{"formula": "monoclinic Al2Ga3N3As2", "sg": "No. 5", "case": "+3% biaxial strain parallel to (001)", "xc": "DFT (r2SCAN)", "energy relative to the unstrained cell [meV/atom]": 18.47, "mean in-plane stress, positive in tension [GPa]": 6.545}
{"formula": "trigonal MgCu2F6", "sg": "No. 162", "xc": "DFT (r2SCAN)", "energy of formation [eV/atom]": -2.40}
{"formula": "monoclinic Mg2SiO4", "sg": "No. 12", "xc": "hybrid DFT (HSE06)", "remark": "doubtful: it includes the strain energy of another functional's geometry", "energy of formation [eV/atom]": -2.70, "measured": "Mg2SiO4 (forsterite, Pnma): formation enthalpy = -2178 kJ/mol (298 K)"}
{"formula": "monoclinic C28H32HgO9", "sg": "No. 5", "xc": "rVV10", "lowest optical phonon at the zone centre (negative if imaginary) [cm⁻¹]": 25.46}
{"formula": "orthorhombic ScHfLuTi5", "sg": "No. 38", "xc": "mBEEF", "density of states within about 0.2 eV of the Fermi level [states/eV per atom]": 0.828}
{"formula": "B2 VRu", "case": "initial structure: P4/mmm", "xc": "DFT (PBEsol)", "volume [Å³/atom]": 13.1, "measured": "volume = 13.50 Å³/atom (diffraction)"}
{"formula": "rhombohedral Ga2SeS", "sg": "No. 160", "case": "-1% biaxial strain parallel to (0001)", "xc": "rev-vdW-DF2", "hole mass (harmonic mean over directions) [m_e]": 0.321, "energy relative to the unstrained cell [meV/atom]": 2.024, "mean in-plane stress, positive in tension [GPa]": -1.232}
{"formula": "trigonal InSnO3", "sg": "No. 162", "xc": "DFT (r2SCAN)", "hole mass (harmonic mean over directions) [m_e]": 0.833, "shear modulus (Hill average) [GPa]": 31.21, "Young's modulus (Hill average) [GPa]": 84.04, "elastic constant C11 [GPa]": 172.7, "elastic constant C12 [GPa]": 71.43}
{"formula": "monoclinic CuNCO", "sg": "No. 8", "xc": "hybrid DFT (HSE06)", "mean electron mass [m_e]": 1.31}
{"formula": "Ba2AuN", "sg": "R3m", "xc": "RPA@r2SCAN", "energy of formation [eV/atom]": -0.62}
{"formula": "orthorhombic Ca4TiSiO8", "sg": "No. 65", "xc": "r2SCAN+rVV10", "calculated smallest direct gap [eV]": 3.245}
{"formula": "monoclinic HgN4H8Cl2", "sg": "No. 12", "xc": "HSE06+BSE", "binding energy of the lowest direct exciton [eV]": 0.886, "reflectance at 589 nm [%]": 9.862, "refractive index at 589 nm": 1.916}
{"formula": "tetragonal Rh4NiAl5", "sg": "No. 123", "xc": "DFT (r2SCAN)", "energy of formation [eV/atom]": -1.06}
{"formula": "orthorhombic YNi2B2", "sg": "No. 70", "xc": "DFT (r2SCAN)", "energy of formation [eV/atom]": -0.47}
{"formula": "monoclinic C6H14O5", "sg": "No. 5", "case": "under an applied pressure of 6 GPa", "xc": "HSE06+D3(BJ)", "calculated band gap [eV]": 7.82}
{"formula": "triclinic TeSe3O", "sg": "No. 1", "xc": "DFT (PBEsol)", "volume [Å³/atom]": 23.9}
{"formula": "Fe5Si", "sg": "P-62m", "case": "+0.5% biaxial strain in the (0001) plane", "xc": "DFT (PBEsol)", "volume [Å³/atom]": 10.3}
{"formula": "monoclinic Mg2Zn2S2TeSe", "sg": "No. 6", "xc": "hybrid DFT (HSE06)", "energy of formation [eV/atom]": -1.06}
{"formula": "tetragonal BaZnBiSb", "sg": "No. 139", "xc": "DFT (LDA)", "energy of formation [eV/atom]": -0.62}
{"formula": "trigonal Pb3SeTe2", "sg": "No. 164", "xc": "AM05", "lowest optical phonon at the zone centre (negative if imaginary) [cm⁻¹]": 39.12}
{"formula": "rhombohedral Bi2Se2Te", "sg": "No. 160", "case": "+1% biaxial strain parallel to (0001)", "xc": "CHGNet 0.3.0+D3(BJ) (machine-learned potential)", "remark": "doubtful: it relaxed to a cell whose proportions differ from the given one's by over 8%", "energy relative to the unstrained cell [meV/atom]": 0.305, "mean in-plane stress, positive in tension [GPa]": 0.174}
{"formula": "rhombohedral TiTlBr6", "sg": "No. 148", "xc": "optB88-vdW", "volume [Å³/atom]": 30.6}
{"formula": "Ga7AlSe5S3", "sg": "P3m1", "xc": "rev-vdW-DF2", "volume [Å³/atom]": 23.8}
{"formula": "hexagonal CsPbSb", "sg": "No. 186", "xc": "DFT (r2SCAN)", "hole mass (harmonic mean over directions) [m_e]": 0.339, "shear modulus (Hill average) [GPa]": 10.66, "Young's modulus (Hill average) [GPa]": 27.06, "elastic constant C11 [GPa]": 33.07, "elastic constant C12 [GPa]": 14.63}
{"formula": "monoclinic NiTlSe", "sg": "No. 12", "xc": "DFT (r2SCAN)", "density of states within about 0.2 eV of the Fermi level [states/eV per atom]": 0.280}
{"formula": "orthorhombic CoPdNi", "sg": "No. 44", "case": "+1.6% biaxial strain parallel to (001)", "xc": "SOGGA", "density of states within about 0.2 eV of the Fermi level [states/eV per atom]": 0.944, "mean Fermi velocity [10⁵ m/s]": 3.179, "spin polarisation near the Fermi level [%]": -69.00, "largest spin moment on one atom [μB]": 1.880, "energy relative to the unstrained cell [meV/atom]": 6.884, "mean in-plane stress, positive in tension [GPa]": 5.800}
{"formula": "Al6NP4As", "sg": "P3m1", "xc": "DFT (PBEsol)", "bulk modulus [GPa]": 90}
{"formula": "monoclinic Ag3P11", "sg": "No. 8", "xc": "DFT (r2SCAN)", "hole mass (harmonic mean over directions) [m_e]": 0.353}
{"formula": "rhombohedral VPd2Au", "sg": "No. 166", "xc": "RPA@r2SCAN", "energy of formation [eV/atom]": -0.17}
{"formula": "tetragonal Sc2AsSb", "sg": "No. 123", "case": "ordered P2/m structure with 67% unlike-atom pairs", "xc": "MACE-MPA-0 (machine-learned potential)", "energy relative to the R-3m order [meV/atom]": 51.69}
{"formula": "orthorhombic Co2Pt2Ni", "sg": "No. 44", "xc": "PET-OMat-S (machine-learned potential)", "bulk modulus [GPa]": 202}
{"formula": "rhombohedral RbPrTe2", "sg": "No. 166", "xc": "SevenNet-0 (machine-learned potential)", "lowest optical phonon at the zone centre (negative if imaginary) [cm⁻¹]": 45.52}